Computed values

1. GaNi₂Pd (P4/mmm): HSE03 (remark: doubtful: it relaxed to a cell whose proportions differ from the given one's by over 8%; without LO-TO splitting) top zone-centre optical mode 241 cm-1
2. CrGe2 (I4/mmm): HSE06 (remark: without LO-TO splitting) top zone-centre optical mode 305 cm-1
3. La2CuGe (Fm-3m): SevenNet-l3i5 (machine-learned potential) (remark: without LO-TO splitting) top zone-centre optical mode 125 cm-1
4. hcp V (P6₃/mmc): PBEsol (remark: without LO-TO splitting) top zone-centre optical mode 338 cm-1
5. BeMgGe₂As₄ (I4̄): r2SCAN (remark: without LO-TO splitting) top zone-centre optical mode 475 cm-1
6. SnHgCuAgTe₄ (I4̄), at 2 GPa: PET-OMAD-S (machine-learned potential) (remark: without LO-TO splitting) top zone-centre optical mode 194 cm-1
7. Ta₂PbBa₃O₉ (P3̄m1): PBEsol (remark: without LO-TO splitting) top zone-centre optical mode 807 cm-1
8. pyrite-type PtSb2 (Pa-3): PBEsol (remark: without LO-TO splitting) top zone-centre optical mode 193 cm-1 [measured: highest zone-centre phonon = 202 cm⁻¹ (single crystal, 295 K, far-infrared reflectivity)]
9. D022 Pd₃V (I4/mmm), +3% shear deformation between [100] and [001]: PBEsol (remark: without LO-TO splitting) top zone-centre optical mode 224 cm-1
10. Ag₂Te₂Se (C2/m), +3.6% shear deformation between [100] and [010]: PBEsol (remark: without LO-TO splitting) top zone-centre optical mode 168 cm-1
11. MgCaPO₄F (C2/c): PBEsol (remark: without LO-TO splitting) top zone-centre optical mode 1043 cm-1
12. Pb₂Cu₂ScCa (P3̄m1): r2SCAN (remark: without LO-TO splitting) top zone-centre optical mode 206 cm-1
13. SnMgTe₂ (R3̄m), at 2 GPa: SevenNet-0 (machine-learned potential) (remark: without LO-TO splitting) top zone-centre optical mode 242 cm-1
14. V₂Nb (Fd3̄m): HSE06 (remark: without LO-TO splitting) top zone-centre optical mode 308 cm-1
15. BaPdAgGa (R3m): HSE06 (remark: without LO-TO splitting) top zone-centre optical mode 165 cm-1
16. ZrTiS₂Se₂ (P3̄m1), at 6 GPa: HSE06+D3(BJ) (remark: without LO-TO splitting) top zone-centre optical mode 400 cm-1
17. TaInO₄ (C2/m), [010] axis strained uniaxially by +1.5%: PBEsol (remark: without LO-TO splitting) top zone-centre optical mode 897 cm-1 [measured: unstrained TaInO4 (P2/c): highest zone-centre phonon = 829 cm⁻¹ (powder, Raman scattering)]
18. Al₂SrC₂ (P3̄m1): PET-MAD-S 1.6 (machine-learned potential) (remark: without LO-TO splitting) top zone-centre optical mode 588 cm-1
19. Al₅P₂AsN₂ (I4̄m2): PBEsol (remark: without LO-TO splitting) top zone-centre optical mode 602 cm-1
20. D022 Al₃V, [100] axis strained uniaxially by +1.6%: r2SCAN (remark: without LO-TO splitting) top zone-centre optical mode 393 cm-1
21. SnAg₄Pd (C2/m): HSE06 (remark: without LO-TO splitting) top zone-centre optical mode 167 cm-1
22. AlMoTi₂ (P4₂/mmc): PET-OMAD-S (machine-learned potential) (remark: without LO-TO splitting) top zone-centre optical mode 327 cm-1
23. InHf₂C (R3̄m): PBEsol (remark: without LO-TO splitting) top zone-centre optical mode 612 cm-1
24. GaLa₃Mg₂ (Cmmm): PET-OMat-S (machine-learned potential) (remark: without LO-TO splitting) top zone-centre optical mode 200 cm-1